Simulation summary

ReO<sub>3</sub> [#182], (0001) biaxial strain, ε = +3% by MACE-MPA-0 (machine-learned potential) (remark: without LO-TO splitting) → highest phonon wavenumber at q = 0 (without LO–TO splitting) 801 cm⁻¹
Au2CdSnS4 [I-42m] by PET-OMat-S+D3(BJ) (machine-learned potential) (remark: without LO-TO splitting) → highest phonon wavenumber at q = 0 (without LO–TO splitting) 309 cm⁻¹
tetragonal BaO<sub>2</sub> [#139], under uniaxial strain of +2% in the [100] direction by GGA-PBEsol (remark: without LO-TO splitting) → highest phonon wavenumber at q = 0 (without LO–TO splitting) 920 cm⁻¹ [experiment: unstrained BaO2 (I4/mmm): highest zone-centre phonon 843 cm⁻¹ (powder, Raman)]
Fe2CoPt [Pmmm] by EAM (force field) (remark: without LO-TO splitting) → highest phonon wavenumber at q = 0 (without LO–TO splitting) 281 cm⁻¹
In<sub>5</sub>P<sub>4</sub>As [#8] by PET-OMAD-S (machine-learned potential) (remark: without LO-TO splitting) → highest phonon wavenumber at q = 0 (without LO–TO splitting) 332 cm⁻¹
LiAuS [P63/mmc] by PET-MAD-S 1.6 (machine-learned potential) (remark: without LO-TO splitting) → highest phonon wavenumber at q = 0 (without LO–TO splitting) 246 cm⁻¹
GaAlNP [#156], (0001) biaxial strain, ε = +0.8% by GGA-PBE (remark: without LO-TO splitting) → highest phonon wavenumber at q = 0 (without LO–TO splitting) 680 cm⁻¹
MgZn<sub>3</sub>S<sub>4</sub> [#156], (0001) biaxial strain, ε = -1.5% by r²SCAN+D3(BJ) (remark: without LO-TO splitting) → highest phonon wavenumber at q = 0 (without LO–TO splitting) 413 cm⁻¹
Si2N2O [Cmc21], +2.4% biaxial strain in the (010) plane by GGA-PBEsol (remark: without LO-TO splitting) → highest phonon wavenumber at q = 0 (without LO–TO splitting) 1017 cm⁻¹
HfTiN<sub>2</sub> [#59], (001) biaxial strain, ε = -1% by PET-MAD-S 1.6 (machine-learned potential) (remark: without LO-TO splitting) → highest phonon wavenumber at q = 0 (without LO–TO splitting) 582 cm⁻¹
YScInN3 [P3m1], +1.6% biaxial strain in the (10-10) plane by GGA-PBEsol (remark: without LO-TO splitting) → highest phonon wavenumber at q = 0 (without LO–TO splitting) 574 cm⁻¹
InGaSb<sub>2</sub> [#156] by PET-OMat-S+D3(BJ) (machine-learned potential) (remark: without LO-TO splitting) → highest phonon wavenumber at q = 0 (without LO–TO splitting) 207 cm⁻¹
PbHgSe2, sheet, +0.75% biaxial strain in its plane by GGA-PBEsol (remark: without LO-TO splitting) → highest phonon wavenumber at q = 0 (without LO–TO splitting) 164 cm⁻¹
rocksalt SrTe [#225] by r²SCAN (remark: without LO-TO splitting) → highest phonon wavenumber at q = 0 (without LO–TO splitting) 117 cm⁻¹
In2SiF6 [Fm-3m] by GGA-PBEsol (remark: without LO-TO splitting) → highest phonon wavenumber at q = 0 (without LO–TO splitting) 694 cm⁻¹
Al<sub>5</sub>P<sub>2</sub>As<sub>3</sub> [#160], (0001) biaxial strain, ε<sub>∥</sub> = +1%, ε<sub>⊥</sub> = 0 by GGA-PBE (remark: without LO-TO splitting) → highest phonon wavenumber at q = 0 (without LO–TO splitting) 434 cm⁻¹
B2 CoAl [#221], (001) biaxial strain, ε = +0.5% by LDA (remark: without LO-TO splitting) → highest phonon wavenumber at q = 0 (without LO–TO splitting) 347 cm⁻¹
CsGeBrI<sub>2</sub> [#8] by MACE-MPA-0 (machine-learned potential) (remark: without LO-TO splitting) → highest phonon wavenumber at q = 0 (without LO–TO splitting) 177 cm⁻¹
Pb<sub>6</sub>SSe<sub>2</sub>Te<sub>3</sub> [#12] by PET-OMAD-S (machine-learned potential) (remark: without LO-TO splitting) → highest phonon wavenumber at q = 0 (without LO–TO splitting) 151 cm⁻¹
Ga<sub>4</sub>Se<sub>3</sub>S [#156], (0001) biaxial strain, ε = -1.2% by SevenNet-l3i5+D3(BJ) (machine-learned potential) (remark: without LO-TO splitting) → highest phonon wavenumber at q = 0 (without LO–TO splitting) 308 cm⁻¹ [experiment: unstrained Ga4Se3S (alloy, P-6m2): highest zone-centre phonon 324.9 cm⁻¹ (300 K, Raman scattering)]
Fe<sub>2</sub>CoPdNi<sub>4</sub> [#47] by EAM (force field) (remark: without LO-TO splitting) → highest phonon wavenumber at q = 0 (without LO–TO splitting) 295 cm⁻¹
TaAs [#109] by GGA-PBE (remark: without LO-TO splitting) → highest phonon wavenumber at q = 0 (without LO–TO splitting) 251 cm⁻¹ [experiment: highest zone-centre phonon 260.9 cm⁻¹ (non-centrosymmetric body-centred tetragonal, single crystal, 300 K, polarized Raman scattering)]
tetragonal LaC<sub>2</sub> [#139] by r²SCAN (remark: without LO-TO splitting) → highest phonon wavenumber at q = 0 (without LO–TO splitting) 1685 cm⁻¹
TiSi [#65], (100) biaxial strain, ε = -2.4% by PET-OMAD-S (machine-learned potential) (remark: without LO-TO splitting) → highest phonon wavenumber at q = 0 (without LO–TO splitting) 392 cm⁻¹
Hg3SeTe2 [Imm2] by PET-MAD-S 1.6 (machine-learned potential) (remark: without LO-TO splitting) → highest phonon wavenumber at q = 0 (without LO–TO splitting) 160 cm⁻¹
AlInGa4As6 [#8] by GGA-PBEsol (remark: without LO-TO splitting) → highest phonon wavenumber at q = 0 (without LO–TO splitting) 348 cm⁻¹
Na<sub>2</sub>SnPbI<sub>6</sub> [#83] by PET-OMAD-S (machine-learned potential) (remark: without LO-TO splitting) → highest phonon wavenumber at q = 0 (without LO–TO splitting) 107 cm⁻¹
MoRu2Co [P-6m2] by MACE-MPA-0 (machine-learned potential) (remark: without LO-TO splitting) → highest phonon wavenumber at q = 0 (without LO–TO splitting) 200 cm⁻¹
SnSiO<sub>4</sub> [#216] by GGA-PBEsol (remark: without LO-TO splitting) → highest phonon wavenumber at q = 0 (without LO–TO splitting) 1084 cm⁻¹
InGaPSb [#156] by PET-MAD-S 1.6 (machine-learned potential) (remark: without LO-TO splitting) → highest phonon wavenumber at q = 0 (without LO–TO splitting) 325 cm⁻¹
Cu<sub>2</sub>BiS<sub>3</sub> [#14] by PET-OMat-S (machine-learned potential) (remark: without LO-TO splitting) → highest phonon wavenumber at q = 0 (without LO–TO splitting) 405 cm⁻¹
ordered Ba0.5Ca0.5O [P-6m2] by MACE-MPA-0 (machine-learned potential) (remark: without LO-TO splitting) → highest phonon wavenumber at q = 0 (without LO–TO splitting) 429 cm⁻¹